According to CHGNet 0.3.0 (machine-learned potential), cubic LaAlO3 (Pm-3m) (+2.4% biaxial strain in the (001) plane) has a cell volume per atom of 11.4 Å3/atom. In the lab, unstrained LaAlO3 (Pm-3m) shows a volume of 11.08 Å³/atom (diffraction).

According to vdW-DF-C09, GeScZn (No. 189) has a cell volume per atom of 17.1 Å3/atom.

According to GGA-PBEsol, CdZn3SeTe3 (P4/mmm) has a cell volume per atom of 22.8 Å3/atom.

At the PET-OMAD-S (machine-learned potential) level, fluorite-type nickel disilicide (-2% uniaxial strain parallel to [111]) shows a cell volume per atom of 13.0 Å3/atom. Experimentally, unstrained NiSi2 (Fm-3m) has a volume of 13.17 Å³/atom (diffraction).

According to PET-MAD-S 1.6 (machine-learned potential), O10Ta3V (No. 6) has a cell volume per atom of 13.3 Å3/atom.

According to rSCAN, GaIn2PSb2 (No. 156) has a cell volume per atom of 29.9 Å3/atom.

At the MACE-MPA-0 (machine-learned potential) level, Bi2CaMn (No. 129) (under biaxial strain of +1.2% in the (100) plane) shows a cell volume per atom of 28.5 Å3/atom. As measured, unstrained Bi2CaMn (P4/nmm) has a volume of 28.05 Å³/atom (diffraction).

At the LDA level, alpha-germanium selenide shows a cell volume per atom of 21.4 Å3/atom. Measurements on it find a volume of 22.91 Å³/atom (diffraction).